Computed values

With SOGGA11, we obtain for tetragonal ordered AgZn$_{0.5}$Cd$_{0.5}$ in I-4m2, tetragonal (on the lattice of Ag2ZnIn) a calculated electronic band gap of 0.00 eV.

Calculations on MnP-type PdSi in Pnma (-2.4% biaxial strain in the (100) plane) with optB88-vdW yield a near-Fermi-level density of states (DOS, window half-width ≈ 0.2 eV) of 0.274 states/eV per atom.

With PBEsol, we obtain for trigonal LaAgCdSb$_2$ in P3m1, trigonal a cell volume per atom of 27.5 Å3/atom.

Calculations on monoclinic BaSrBiSbO$_6$ in Cm, monoclinic with HSE06 yield a formation energy from the elements of -2.03 eV atom⁻¹.

Calculations on La2AgCu in Amm2 with AM05 yield a near-Fermi-level density of states (DOS, window half-width ≈ 0.2 eV) of 0.939 states/eV per atom, a mean carrier speed at the Fermi energy of 2.577 10⁵ m/s, a direction-averaged Drude plasma frequency of 3.155 eV and a directionally averaged resistivity–mean free path product of 18.92 10⁻¹⁶ Ω m².

With MACE-MPA-0 (machine-learned potential), we obtain for A15 W a wavenumber of the lowest-lying optical phonon at the Brillouin zone centre (negative if imaginary) of 71.03 cm-1.

With HSE06, we obtain for tetragonal Cs$_2$AsCl$_5$ in I4mm, tetragonal a calculated minimum direct energy gap of 4.342 eV.

Calculations on TaTiSn2C4 in P3m1 with PBEsol yield a calculated electronic band gap of 0.00 eV.

With PET-MAD-S 1.6 (machine-learned potential), we obtain for monoclinic Li$_2$PbGeS$_3$Se in Cm, monoclinic (+1% biaxial strain in the (010) plane) a cell volume per atom of 22.1 Å3/atom.

Calculations on Y4Au3Cd in P4/mmm (on the lattice of Y4Au3Zn) with r2SCAN yield a wavenumber of the lowest-lying optical phonon at the Brillouin zone centre (negative if imaginary) of 41.80 cm-1.

Calculations on CaMgSn in F-43m with PET-OMAD-S (machine-learned potential) yield a cell volume per atom of 29.5 Å3/atom. Experimentally, CaMgSn (Pnma) has a volume of 26.68 Å³/atom (diffraction).

Calculations on 1T-PtSe$_2$ in P-3m1, trigonal with HSE06+D3(BJ) (remark: doubtful: it relaxed to a cell whose proportions differ from the given one's by over 8%) yield a wavenumber of the lowest-lying optical phonon at the Brillouin zone centre (negative if imaginary) of 188.7 cm-1.

Calculations on YSbO2F2 in P-4m2 with mBJ yield a photon energy at which the absorption coefficient reaches 10 μm⁻¹ of 3.855 eV, a reflectivity at 589 nm of 13.18 %, a refractive index at a wavelength of 589 nm of 2.140, a 589 nm extinction coefficient of 0.000, a refractive index at a wavelength of 193 nm of 2.086 and a 193 nm extinction coefficient of 0.369.

Calculations on tetragonal Y$_3$LiCu$_2$ in P4/mmm, tetragonal (on the lattice of Y3PdCu2) with PBEsol yield a calculated electronic band gap of 0.00 eV.

With r2SCAN, we obtain for CdAsS2Br in C2/m a formation energy from the elements of -0.56 eV atom⁻¹.

With MS-PBEl, we obtain for Nb2SeS in Pmm2 a cell volume per atom of 16.6 Å3/atom.

With r2SCAN, we obtain for LaLuCu2O2Se2 in P4mm (on the lattice of LaLuCu2O2Te2) (remark: doubtful) a one-third of the trace of the high-frequency dielectric tensor of 7.451 and a n$_{avg}$ (long-wavelength limit, mean over directions) of 2.730.

With PBEsol, we obtain for tetragonal NbNi$_6$Ga in P4/mmm, tetragonal a wavenumber of the lowest-lying optical phonon at the Brillouin zone centre (negative if imaginary) of 147.9 cm-1, a ρ$_{ph}$(300 K) in the ab plane of 16.92 μΩ cm, a ρ$_{ph}$(300 K) along c of 21.84 μΩ cm, an electron-phonon mass enhancement parameter λ of 0.080 and a 300 K electron mean free path of 24.12 nm.

Calculations on tetragonal SrNbNO$_2$ in P4mm, tetragonal (on the lattice of BaNbNO2) with HSE06 yield a calculated minimum direct energy gap of 3.102 eV. In experiments on unstrained SrNbNO2 (alloy, I4/mcm), the band gap is 1.9 eV (optical absorption edge).

With PBEsol, we obtain for Ta2TiCo9 in P-3m1 (-1.5% biaxial strain in the (0001) plane) a near-Fermi-level density of states (DOS, window half-width ≈ 0.4 eV) of 1.148 states/eV per atom, an E$_{strained}$ − E$_{unstrained}$ of 9.673 meV/atom and an average in-plane stress (tensile positive) of -9.476 GPa.

Calculations on trigonal In$_3$Ga$_3$S$_3$Te$_2$Se in P31m, trigonal with r2SCAN+D3(BJ) (remark: without LO-TO splitting) yield a highest phonon wavenumber at q = 0 (without LO–TO splitting) of 285 cm-1.

Calculations on orthorhombic Y$_3$NbO$_7$ in Cmcm, orthorhombic with SevenNet-l3i5 (machine-learned potential) yield a G$_H$ of 74.99 GPa, a VRH Young's modulus of 190.5 GPa, a Poisson's ratio (Hill) of 0.270, an aggregate compressional wave velocity V$_P$ of 6.716 km s⁻¹, an isotropic aggregate V$_S$ of 3.770 km s⁻¹ and a Debye temperature Θ$_D$ from the average sound velocity of 524.6 K. In experiments on Y3NbO7 (Fm-3m), the Young's modulus is 236 GPa.

With PBEsol+DMFT, we obtain for orthorhombic MnNiO$_2$ in Cmmm, orthorhombic (on the lattice of MgNiO2) a maximum long-time d-shell magnetic moment in the paramagnetic phase of 4.773 Bohr magnetons and an instantaneous d-shell moment (maximum over sites) of 4.794 Bohr magnetons.

With SevenNet-l3i5 (machine-learned potential), we obtain for rhombohedral Ti$_2$Co$_3$Cu in R-3m, rhombohedral a bulk elastic modulus of 187 GPa.